DFT results

| Formula | Symmetry | System | Theory | Result | experiment |
|---|---|---|---|---|---|
| monoclinic yttrium tantalum niobium oxide (Y2TaNbO8) | C2 | +3% strain applied along the [010] axis | DFT (r2SCAN) | volume 13 Å³/atom | - |
| NiAs-type PtSn | - | - | DFT (PBEsol) | volume 20 Å³/atom | volume 19.81 Å³/atom (diffraction) |
| cubic sodium scandium fluoride (Na3ScF6) | Fm-3m | using the Na3AlF6 cell parameters | DFT (r2SCAN) | mean distance to the nearest neighbour 2.110 Å; mean distance from the Sc site to its 6 nearest neighbours 1.938 Å | - |
| monoclinic Pb4SSeTe2 | P2/m | - | DFT (PBE) | energy of formation -0.5 eV/atom | - |
| hafnium tin sulfide (HfSnS4) | - | nanosheet | HSEsol | electron affinity 6.2 eV | - |
| rhombohedral Ta-Nb-Co compound TaNb3Co8 | R3m | - | BLYP | calculated band gap 0.0 eV | - |
| CuInHf2O6 | P4/mmm | - | SCAN | volume 13 Å³/atom | - |
| monoclinic ZnGeO2 | C2/m | at p = 4.5 GPa | optB88-vdW | volume 12 Å³/atom | - |
| zirconium titanium tin telluride (ZrTiSn2Te8) | - | nanosheet | DFT (PBEsol) | density of states within about 0.2 eV of the Fermi level 0.474 states/eV per atom | - |
| trigonal CdHgSTe | P3m1 | (0001) biaxial strain, ε = +2% | PET-OMat-S (machine-learned potential) | energy relative to the unstrained cell 4.870 meV/atom; mean in-plane stress, positive in tension 1.226 GPa | - |
| monoclinic magnesium tin zinc selenide (Mg6SnZnSe8) | C2/m | (001) biaxial strain, ε = -3% | DFT (PBE) | longest distance from Se to its first shell of neighbours 2.885 Å; strain normal to the (001) plane 2.060 % | - |
| cubic tungsten molybdenum oxide (WMoO6) | Fm-3m | - | PET-OMat-S (machine-learned potential) | shear modulus (Hill average) 118.1 GPa; Young's modulus (Hill average) 297.2 GPa; elastic constant C11 538.4 GPa; elastic constant C12 38.41 GPa; elastic constant C44 67.68 GPa | - |